Computed values

| formula | space group | case | expt. | method | remark | result |
|---|---|---|---|---|---|---|
| CuMn2AsSe4 | Cm | - | - | DFT (LDA) | - | calculated lowest direct band-gap energy E_dir 0.270 eV |
| InGaN2 | P3m1 | strained +4.5% in shear between [11-20] and [1-100] | - | DFT-PBE | - | mean nearest-neighbour distance 2.025 Å; shortest N nearest-neighbour distance 1.947 Å; longest N–X distance (X = first-shell neighbor) 2.200 Å |
| B6N5P | Cm | - | - | DFT-r2SCAN | - | hole effective mass (harmonic mean over directions) 0.328 m₀ |
| Tl3AsSe2S | Cm | uniaxially strained by +1.6% along [001] | - | DFT (LDA) | - | average volume per atom 26.2 Å³ per atom |
| CoNi3W8 | Pm-3m | - | - | PW91 | - | density of electronic states g(E) within roughly 0.4 eV on either side of the Fermi level 1.193 states/eV per atom; spin polarization P close to the Fermi level -10.28 %; highest spin magnetic moment among all atomic sites 1.050 μ_B |
| Ga4PAs3 | Amm2 | - | Ga4PAs3 (alloy, F-43m): band gap 1.72 eV (film, photoluminescence) | GLLB-SC | - | calculated electronic band gap 1.42 eV |
| fcc cobalt | - | - | saturation moment per atom 1.75 μB (fcc) | DFT (LDA) | - | net spin moment 1.57 μB/atom |
| Sn2GeSiO8 | Cmm2 | - | - | DFT (LDA) | doubtful: it includes the strain energy of another functional's geometry | ΔEf -2.22 eV atom⁻¹ |